Calculated properties

Task: estimate the DFT (PBEsol) result for WMoN2 (P-3m1) ((11-20) biaxial strain, ε = +1%).
Answer: calculated band gap 0.00 eV

Task: estimate the PET-OMAD-S+D3(BJ) (machine-learned potential) result for rock-salt MgTe.
Answer: volume 24.5 Å³ per atom
In experiments on MgTe (P63mc), the volume is 32.42 Å³/atom (diffraction).

Task: estimate the PET-OMat-S (machine-learned potential) result for InGa4As5 (R3m).
Answer: elastic constant C44 29.38 GPa

Task: estimate the PBE0@PBE result for Nb2SnO6 (P-3m1).
Answer: calculated band gap 3.03 eV
Measurements on Nb2SnO6 (C2/c) find a band gap of 2.4 eV.

Q: What does DFT (PBE) give for matlockite (PbFCl) (P4/nmm) (at 2 GPa)?
A: The calculated band gap is 3.49 eV.
In the lab, PbFCl (P4/nmm) at ambient pressure shows a band gap of 5.2 eV (single crystal, reflection spectroscopy).

Q: What does DFT (PBE) give for CrMnO4 (Cmmm)?
A: The volume is 9.5 Å³ per atom.
As measured, CrMnO4 (Cmcm) has a volume of 12.84 Å³/atom (298 K, diffraction).

Task: estimate the DFT (PBE) result for InAl2PAs2 (Imm2).
Answer: volume 24.4 Å³ per atom

Task: estimate the PBE0 result for SrMnSb2 (I-4m2) (external pressure of 8 GPa).
Answer: magnetic moment 0.00 μB per atom

Q: What does DFT (r2SCAN) give for YScInN3 (C2/m) (external pressure of 4 GPa)?
A: The lattice constant a is 10.36 Å, the lattice constant b is 4.689 Å, the lattice constant c is 6.636 Å, the density is 6.318 g/cm³, the mean distance to the nearest neighbour is 2.280 Å and the shortest distance from Sc to its first shell of neighbours is 2.234 Å.

Q: What does MACE-MPA-0 (machine-learned potential) give for CaRhO2S (P4/mmm)?
A: The bulk modulus is 84 GPa.

Q: What does GFN1-xTB (tight binding) give for Si6CGe5 (P3m1) (external pressure of 4 GPa)?
A: The density of states within about 0.4 eV of the Fermi level is 0.096 states/eV per atom.

Task: estimate the r2SCAN+D3(BJ) result for SnSeTe (P-3m1).
Answer: density 6.238 g/cm³, mean distance to the nearest neighbour 2.866 Å, lattice constant a 3.964 Å, lattice constant c 12.73 Å and mean distance from the Sn site to its 6 nearest neighbours 3.006 Å